Q: What does r²SCAN give for monoclinic PbZrO3 (P21/m) (at p = 4 GPa)?
A: The V/N is 13.5 Å3/atom.
When PbZrO3 (Pbam) at ambient pressure is measured, the volume is 14.27 Å³/atom (100 K, diffraction).

Task: estimate the PET-OMAD-S+D3(BJ) (machine-learned potential) result for rhombohedral CsSbTe2 (R-3m).
Answer: V/N 36.1 Å3/atom

Task: estimate the r²SCAN result for tetragonal SrRhSn (P4/nmm) ([110] axis strained uniaxially by +1%).
Answer: V/N 25.9 Å3/atom

Q: What does r²SCAN+D3(BJ) give for monoclinic NbWMoS6 (Cm)?
A: The V/N is 18.2 Å3/atom.

Task: estimate the r²SCAN result for rhombohedral GaBP2 (R3m).
Answer: V/N 15.8 Å3/atom

Q: What does r²SCAN+rVV10 give for orthorhombic Bi4O4TeS (Cmmm)?
A: The V/N is 18.9 Å3/atom.

Q: What does r²SCAN give for trigonal C7Ge4Si (P3m1)?
A: The V/N is 11.3 Å3/atom.

Q: What does LDA give for K2PbZnF6 (Fm-3m)?
A: The V/N is 16.0 Å3/atom.

Task: estimate the r²SCAN result for rhombohedral CsLaTe2 (R3m).
Answer: V/N 44.1 Å3/atom

Q: What does r²SCAN+rVV10 give for orthorhombic NiGe (Pnma)?
A: The V/N is 13.1 Å3/atom.
In experiments on it, the volume is 13.40 Å³/atom (diffraction).

Q: What does optPBE-vdW give for hexagonal AlS (P63/mmc) (at p = 1.5 GPa)?
A: The V/N is 21.5 Å3/atom.

Task: estimate the LDA result for cubic Ba2Sb (Fm-3m).
Answer: V/N 43.2 Å3/atom

Task: estimate the r²SCAN+D4 result for Li2O (Pnma) (-0.5% uniaxial strain along [010]).
Answer: V/N 7.5 Å3/atom
As measured, unstrained Li2O (Fm-3m) has a volume of 8.26 Å³/atom (diffraction).

Q: What does HSE give for cubic Sc4As3Se (Pm-3m)?
A: The V/N is 20.3 Å3/atom.

Q: What does r²SCAN give for hexagonal Zr4SnC2Se (P-6m2)?
A: The V/N is 17.3 Å3/atom.

Q: What does r²SCANh give for rhombohedral Mg2Pb2SnS5 (R3m) (at p = 1 GPa)?
A: The V/N is 22.2 Å3/atom.

Q: What does optB88-vdW give for tetragonal CaPb2SnTe4 (P4/mmm)?
A: The V/N is 34.1 Å3/atom.

Q: What does GGA-PBEsol give for A15 Nb3Te?
A: The V/N is 17.8 Å3/atom.

Task: estimate the HISS result for SrHfPtAs2 (I-4m2).
Answer: V/N 22.8 Å3/atom

Task: estimate the LDA result for AlSe2 (P-1).
Answer: V/N 24.7 Å3/atom

Q: What does r²SCAN+D3(BJ)-ATM give for Ti4Pt4In2BiSb (I-4) (+1.5% uniaxial strain along [110])?
A: The V/N is 20.1 Å3/atom.

Q: What does GGA-PBEsol give for tetragonal MgIrGa (I4mm) (under biaxial strain of +2% in the (001) plane)?
A: The V/N is 15.2 Å3/atom.

Task: estimate the PET-OMat-S (machine-learned potential) result for delta-Pd2Al3 (P-3m1) (under biaxial strain of +2% in the (11-20) plane).
Answer: V/N 16.6 Å3/atom

Q: What does MACE-MPA-0 (machine-learned potential) give for orthorhombic MgCu5 (Cmmm)?
A: The V/N is 12.9 Å3/atom.

Q: What does r²SCAN give for monoclinic Cu2ZnGeTe3S (Cm) ([010] axis strained uniaxially by +1.2%)?
A: The V/N is 24.9 Å3/atom.

Q: What does r²SCAN give for hexagonal LaTeF (P63/mmc)?
A: The V/N is 24.3 Å3/atom.

Q: What does GGA-PBEsol give for WPtCd (P4/nmm) (-3% biaxial strain in the (001) plane)?
A: The V/N is 16.0 Å3/atom.

Q: What does HSE give for trigonal NbMo2Ru9 (P-3m1)?
A: The V/N is 13.9 Å3/atom.

Task: estimate the HSE12 result for orthorhombic PbGa2S2Se2 (Cccm).
Answer: V/N 25.1 Å3/atom

Task: estimate the r²SCAN result for orthorhombic Y2Pt2Ag (Immm).
Answer: V/N 21.3 Å3/atom

Q: What does r²SCAN give for In2Al3N5 (R3m) (at 5 GPa)?
A: The V/N is 12.1 Å3/atom.

Q: What does r²SCAN give for Sc2ZrTiAu8 (I4/mmm)?
A: The V/N is 18.1 Å3/atom.